crystal	space group	case	experimental value	theory	remark	result
Ga2BAs2Sb	Imm2	(100) surface, 9.7 Å film	-	HSE06 hybrid DFT	-	IP 5.45 eV
Mn6B2Si	No. 71	-	-	DFT-LDA	-	D(E) averaged from about 0.4 eV below to about 0.4 eV above E_F 1.099 states/eV per atom
In2SbBi	No. 122	-	-	HSE06 hybrid DFT	doubtful: it includes the strain energy of another functional's geometry	formation energy per atom -0.15 eV atom⁻¹
SnSi6C7	No. 146	V_Si[0] center (site 2 of 2), cell size N_atoms = 28	-	r2SCAN meta-GGA	-	calculated max. energy gap near E_F 0.767 eV; calculated E_LUMO − E_HOMO 0.767 eV
InGa2AlSb4	Amm2	neutral Sb-on-In antisite, 32-atom cell	-	HSE06 hybrid DFT	-	calculated max. energy gap near E_F 0.292 eV; calculated E_LUMO − E_HOMO 0.000 eV
Sc4SiTe3	No. 139	-	-	HSE06 hybrid DFT	-	D(E) averaged from about 0.2 eV below to about 0.2 eV above E_F 0.385 states/eV per atom
La5Ag3	No. 123	-	-	HISS	-	D(E) averaged from about 0.4 eV below to about 0.4 eV above E_F 1.000 states/eV per atom
Zr2CoGe2 (010) surface	No. 12	slab thickness = 5.9 Å	-	HSE06 hybrid DFT	doubtful: it includes the strain energy of another functional's geometry	γ_surf 2.28 J/m2
Ru4Rh5	I4/mmm	-	-	r²SCAN-L	doubtful: it includes the strain energy of another functional's geometry	formation energy per atom 0.02 eV atom⁻¹
Ba2SiS4 (barium orthothiosilicate)	No. 11	S_Si[0] center, supercell size: 28 atoms, reference: pure elements	-	MACE-MPA-0 (machine-learned potential)	-	E_form 4.32 eV
FeNi2	-	(001) film, ca. 9 Å thick	-	EV93	-	E_vac − E_F 4.12 eV
AgZn2Ga	R3m	-	-	DFT (PBEsol)	-	lattice parameter a 2.902 Å; c 25.60 Å; mass per unit volume 8.229 g cm⁻³; average nearest-neighbor distance 2.710 Å; minimum distance between any two atoms 2.707 Å
FrIBrCl	No. 160	Te_I center, substituted fraction x = 1/8	-	MS-B86bl	-	net magnetic moment of the simulation cell (spin only) 0.999 Bohr magnetons; highest spin moment of any atom 0.410 Bohr magnetons
Hf5TiC3N3	No. 156	B_C center (site 1 of 3), substituted fraction x = 1/9	-	r2SCAN meta-GGA	-	lattice parameter a 3.223 Å; c 15.73 Å; avg. dopant–NN distance (6 neighbors) 2.275 Å; per-atom volume change ΔV/V_0 0.681 %
Cs2PbBrI3	No. 71	-	-	r2SCAN meta-GGA	-	direction-averaged hole mass m_h (harmonic mean) 0.315 m0
NiV2S4 (001) surface	No. 12	slab thickness = 5.2 Å	-	HSE06 hybrid DFT	doubtful: it includes the strain energy of another functional's geometry	γ_surf 1.53 J/m2
Fe3Al2Ge (10-10) surface	No. 194	slab thickness = 12.6 Å	-	HSE06 hybrid DFT	-	magnetic moment 1.22 μB/atom
W5Mo4	C2/m	(100) surface, 18.9 Å film	-	HSE06 hybrid DFT	-	calculated bandgap 0.00 eV
HfRhNiZn	No. 119	-	-	optB86b-vdW	doubtful: it includes the strain energy of another functional's geometry	formation energy per atom -0.61 eV atom⁻¹
Nb2W3MoC6	Pmm2	neutral W vacancy (site 3 of 3), 48-atom cell	-	r²SCAN+SOC	-	D(E) averaged from about 0.4 eV below to about 0.4 eV above E_F 0.412 states/eV per atom
Chevrel-phase KMo6S8	-	C_S center (3-fold site), substituted fraction x = 1/16	-	r2SCAN meta-GGA	-	lattice parameter a 9.459 Å; c 11.48 Å; avg. dopant–NN distance (3 neighbors) 1.955 Å; per-atom volume change ΔV/V_0 0.514 %
BaIrP	P213	Se substituting for P, 1 in 8	-	DFT-LDA	doubtful: it includes the strain energy of another functional's geometry	substitution energy E_sub 0.33 eV
MgZnIn2Si2N6	P1	-	-	DFT-LDA	doubtful	direction-averaged hole mass m_h (harmonic mean) 0.884 m0
ordered In0.75Al0.25As	No. 166	V_As[0] center (next to 3 Al and 3 In), cell size N_atoms = 32	-	DFT-LDA	doubtful	D(E) averaged from about 0.4 eV below to about 0.4 eV above E_F 0.414 states/eV per atom
WC-type ruthenium monoboride	-	Ni_Ru center, substituted fraction x = 1/18	-	r²SCAN+rVV10	-	D(E) averaged from about 0.4 eV below to about 0.4 eV above E_F 0.325 states/eV per atom
Sc2CF2	No. 166	-	-	vdW-DF2	doubtful: it includes the strain energy of another functional's geometry	formation energy per atom -2.76 eV atom⁻¹
MgZrPd2	No. 123	-	-	DFT-LDA	doubtful: it includes the strain energy of another functional's geometry	formation energy per atom -0.66 eV atom⁻¹
ordered Mg0.2Zn0.8Se0.2S0.8	No. 8	-	-	DFT (PBEsol)	-	lattice parameter a 6.692 Å; b-axis length 3.869 Å; c 15.97 Å; mass per unit volume 3.999 g cm⁻³; average nearest-neighbor distance 2.341 Å; S–neighbour distance averaged over the 4 closest atoms 2.359 Å
V5Si (010) surface	No. 65	slab thickness = 18.3 Å	-	optB88-vdW	-	E_vac − E_F 4.68 eV
IrCoCuAl	-	(110) film, about 8 Å thick, with Ru for the outermost Al	-	HSE03	-	D(E) averaged from about 0.2 eV below to about 0.2 eV above E_F 0.366 states/eV per atom; degree of spin polarisation around E_F -34.02 %; highest spin moment of any atom 2.268 Bohr magnetons
kermesite (antimony oxysulfide)	-	-	volume = 22.01 Å³/atom (diffraction)	SevenNet-0+D3(BJ) (machine-learned potential)	doubtful	atomic volume 21.3 Å3/atom
Cd4AtCl7	No. 1	-	-	optPBE-vdW	doubtful: it includes the strain energy of another functional's geometry	mixing enthalpy with respect to I-42d CdAt2 and I-42d CdCl2 10.33 meV/atom